crystal  space group  case  observed  method  theoretical band gap [eV]
trigonal scandium oxide Sc6O  P-31m  -  -  HSE12  0.00
rhombohedral In2S2Se  R-3m  -  -  ωB97X  5.21
HfNI  P4/nmm  on the lattice of ThNI  -  HSE06+D3(BJ)  1.97
TaVSn2  Imm2  -  -  HSE06  0.00
tetragonal TaCuGeSi  P4/nmm  -  -  HSEsol  0.00
CaCo2Si2  I4/mmm  -  -  PBEsol+DMFT  0.00
rhombohedral Ba3Mg3AsN2H3  R3  -  -  HSE06  2.10
rhombohedral Ga5P2As2Sb  R3m  +0.5% biaxial strain in the (10-10) plane  -  PBEsol0+SOC  0.95
trigonal AgAsSe  P-3m1  on the lattice of CuAsSe  -  PBEsol  0.00
MgTe  F-43m  -1% uniaxial strain along [110]  unstrained MgTe (zincblende, F-43m): band gap 3.4 eV (direct, low temperature)  DSH  3.68
Zn3SeS2  Cc  -  -  DSH  3.64
tetragonal SrRu2GeAs  I4mm  +3% biaxial strain in the (001) plane, other dimensions held  -  LDA  0.00
orthorhombic Ta4GeSn3  Cmmm  -  -  r²SCAN  0.00
SrAg2PbS4  I222  on the lattice of SrAg2GeS4  -  PBEsol  0.00
monoclinic indium gallium sulfide InGaS3  P21/m  on the lattice of InGaSe3  unstrained InGaS3 (P61): band gap 2.73 eV (imaging spectroscopic ellipsometry)  HISS  2.09
triclinic Tl3Ga3SeS2Te3  P1  -  -  HSE12  0.89
Au (gold)  -  -  band gap 0 eV (a metal, no gap)  HSEsol  0.00
In5Al2As5Sb2  R3m  -  -  PBEsol0  0.50
Ga2Te3  I41md  on the lattice of In2Te3  unstrained Ga2Te3 (sphalerite type, F-43m): band gap 1.1 eV  HSE06  1.63
orthorhombic intermetallic Ta7Mo  Cmmm  -1.6% biaxial strain in the (010) plane  -  HSE06  0.00
trigonal sodium rhodium sulfide NaRhS2  P-3m1  -  -  B1WC  2.05
Mg3BN3  P4/mmm  +2% biaxial strain in the (001) plane, other dimensions held  -  rMGGAC  0.72
tetragonal zinc hafnium nitride ZnHfN2  I-42d  -  -  DD-r2SCANH  3.53
orthorhombic Ca3SeSi2C  Cmmm  -  -  HISS  0.00